[PBE] monoclinic BaNi2As2 (C2/m, #12): DOS within ~0.2 eV of E_F = 0.739 states/eV per atom
[PBEsol] L10 NiPt (110) surface, 11.4 Å slab: magnetization M = 0.6 Bohr magnetons per atom
[r2SCAN] Co3Cu2 (Immm), (001) surface, 6.3 Å film: magnetization M = 1.1 Bohr magnetons per atom
[MS2] zinc-blende AlAs (F-43m), (110) surface, 4.0 Å film: E_surf = 0.7 J m⁻²
[SevenNet-0 (machine-learned potential)] rhombohedral LiTaO3 (lithium metatantalate) (R-3c, #167): volume per atom = 11 Å³/atom [measured: LiTaO3 (R3c): volume = 10.56 Å³/atom (diffraction)]
[PBE] orthorhombic TiPdSi2 (Pmn21, #31), neutral antisite titanium on the silicon sublattice (Ti_{Si}) (next to 4 Pd, 4 Si and 3 Ti), 32 atoms per supercell: DOS within ~0.4 eV of E_F = 0.496 states/eV per atom
[rSCAN] monoclinic HfSiO4 (hafnium(IV) silicate) (P21/c, #14) (remark: doubtful: it includes the strain energy of another functional's geometry): formation enthalpy = -3.2 eV atom⁻¹ [measured: HfSiO4 (I41/amd): formation enthalpy = -2050 kJ/mol, or -3.542 eV/atom (powder, 298 K, drop solution calorimetry)]
[WC] tetragonal ScGaAl2P4 (P4/mmm, #123): DOS within ~0.2 eV of E_F = 0.286 states/eV per atom
[SevenNet-l3i5+D3(BJ) (machine-learned potential)] monoclinic GeSi3O8 (P2/m, #10): B_0 = 270 GPa
[LDA+U] hexagonal Co3Zn2O8 (P63mc, #186): max. atomic spin moment m_s = 0.749 Bohr magnetons
[LDA] Ti2SiGe (P2/m), neutral Ge-on-Ti antisite, under +1.5% of biaxial strain in the (001) plane (on the ordered crystal's own axes), 24-atom cell, from the pure elements (remark: doubtful: it includes the strain energy of another functional's geometry): defect formation enthalpy ΔH_f = 1.7 eV
[TPSS] TaNbCN (Pmm2): DOS within ~0.4 eV of E_F = 0.529 states/eV per atom
[revTPSS] cubic ZrTa3C4 (Pm-3m, #221): DOS within ~0.4 eV of E_F = 0.295 states/eV per atom
[PBEsol] cubic CoNi3Al4 (Im-3m, #229), neutral boron interstitial (B_{i}), 32 atoms per supercell: largest displacement magnitude among host-lattice atoms = 0.365 Å
[PET-MAD-S 1.6 (machine-learned potential)] Ta2TiC3 (Immm): volume per atom = 11 Å³/atom
[MACE-MPA-0 (machine-learned potential)] trigonal MgZn3S4 (P3m1, #156), neutral vacancy on the zinc sublattice (V_{Zn}) (site 1 of 3), 32-atom cell, μ_i = μ_i(pure element): defect formation enthalpy ΔH_f = 3.8 eV
[LDA] GaN (gallium mononitride), (10-10)-oriented surface, 13.8 Å slab: E_vac − E_VBM = 6.1 eV [measured: GaN (P63mc): ionisation energy = 7.5 eV (p-type; sum of electron affinity and band gap)]
[PBEsol] monoclinic AuTlI4 (P21/c, #14), ultrathin sheet, 1L: E_vac − E_VBM = 5.9 eV
[PBEsol] Zintl phase sodium thallide, thallium-site indium (In_{Tl}), In doping level: 25%: average distance from the dopant site to its 8 nearest neighbors = 3.214 Å, lattice volume change on a per-atom basis = -1.784 %
[HSE06@PBE] Sn3SSe5 (R3), sheet, 2 layers (remark: doubtful): electron affinity = 5.0 eV
[PBEsol] NbWO4 (P-6m2), Bi substituting for W, under +1.5% of biaxial strain in the (0001) plane, 1 in 4 (remark: doubtful): DOS within ~0.4 eV of E_F = 0.453 states/eV per atom
[PET-OMat-S+D3(BJ) (machine-learned potential)] cubic rubidium trifluorocadmate (Pm-3m, #221), rubidium-site strontium (Sr_{Rb}), 1-in-8 replacement: ΔE_sub = -1.7 eV
[vdW-DF] rhombohedral Bi2Se3 (R-3m), sheet, 1 layer: E_vac − E_VBM = 6.0 eV
[SevenNet-0 (machine-learned potential)] orthorhombic Al2SiO5 (Cmcm, #63): volume per atom = 9 Å³/atom [measured: Al2SiO5 (P-1): volume = 9.19 Å³/atom (diffraction)]